monoclinic Al2PAs in No. 5; PBE; CBM effective mass: 0.32 m_0
monoclinic InGaAlAs3 in No. 8, uniaxial strain ∥ [001]: +1%, transverse dimensions constant; PBEsol+D3; CBM effective mass: 0.04 m_0
rhombohedral caesium germanium iodide (CsGeI3) in No. 160, (11-20)-plane biaxial strain: -0.5%; PBEsol; a: 8.245 Å; length of lattice vector c: 10.45 Å; density: 4.728 g cm⁻³; mean nearest-neighbor separation: 3.036 Å; minimum first-shell distance around I: 2.764 Å; maximum first-shell I–neighbour separation r_max: 2.766 Å; vs observed: unstrained CsGeI3 (R3m): a = 8.358, c = 10.61 Å (293 K, diffraction)
Ge3Hf3N8 in C2; PET-OMat-S (machine-learned potential); formation energy per atom: -0.8 eV/atom
cubic PbLaFeTiO6 in No. 216; r2SCAN; volume: 12 A^3/atom
wurtzite indium(III) antimonide in No. 186, (0001)-plane biaxial strain: +1%; r2SCAN; frequency of the lowest Γ-point optical mode (negative values denote imaginary frequencies): 32.39 1/cm
B2 MgDy; MACE-MPA-0 (machine-learned potential); volume: 27 A^3/atom; vs observed: volume 27.13 Å³/atom (diffraction)
tetragonal TlRbSn2I6 in No. 123; PBE; theoretical VBM–CBM gap: 0.4 eV
trigonal Si3As4 in No. 159, (0001)-plane biaxial strain: -1.2%; PET-MAD-S 1.6+D3(BJ) (machine-learned potential); volume: 22 A^3/atom
TiSi2-type RuAl2, +2% [100] uniaxial strain; AM05; frequency of the lowest Γ-point optical mode (negative values denote imaginary frequencies): 121.6 1/cm
cubic GeSiO4 in No. 216; HSE06@PBE; theoretical VBM–CBM gap: 6.2 eV
tetragonal RbKCl2 in No. 123, +1% [100] uniaxial strain; PW91; theoretical VBM–CBM gap: 5.0 eV
tetragonal BaNi2AsSb in No. 107, +1.5% [001] uniaxial strain; PBEsol; volume: 21 A^3/atom
ErNb in P-6m2; PBEsol; formation energy per atom: 0.4 eV/atom
Pb2LaNbO6 in Pmm2, -3% uniaxial strain along [001]; r2SCAN (remark: doubtful); hole effective mass (harmonic mean over directions): 0.945 m_0
6H-SiC in P63mc, started as P63mc; PBE; relative total energy (R3m phase taken as zero): -0.77 meV/atom
TiNbAlC in P-6m2; PET-OMAD-S (machine-learned potential); c44: 114.0 GPa; polycrystalline Poisson's ratio ν (Hill average): 0.210; polycrystalline longitudinal sound velocity: 7.309 km s⁻¹; S-wave velocity of the polycrystalline material: 4.430 km s⁻¹; elastic Debye temperature θ_D: 605.9 K
trigonal WMoS3Se in No. 156, (0001)-plane biaxial strain: -1%; PBE+D3(BJ); frequency of the lowest Γ-point optical mode (negative values denote imaginary frequencies): 31.49 1/cm; direction-averaged optical dielectric constant: 12.57; isotropically averaged refractive index n(λ → ∞): 3.545
monoclinic Sc4YAlN6 in No. 5; PBE (remark: without LO-TO splitting); highest Γ-point phonon frequency: 641 1/cm
ilmenite nickel titanium oxide in No. 148, +1.2% [1-100] uniaxial strain; PBE+U; magnetic moment per atom: 0.4 Bohr magnetons per atom; vs observed: unstrained NiTiO3 (R-3): saturation moment per atom 0.446 μB (in a saturating field, 1.5 K, pulsed-field magnetisation)
monoclinic ScSb3Se3Te3 in No. 8, at p = 1 GPa; LDA; volume: 28 A^3/atom
cubic Ca3SnS in No. 221, fixed Ca3GeS cell; WC (remark: doubtful: so small a gap may close between the k-points); theoretical VBM–CBM gap: 0.0 eV
gallium(II) telluride (GaTe), sheet, in-plane uniaxial ε = +1.5%, ⊥ shortest lattice translation; WC; IP: 5.2 eV
monoclinic TaMoGe2Si2 in No. 8; PBE; volume: 15 A^3/atom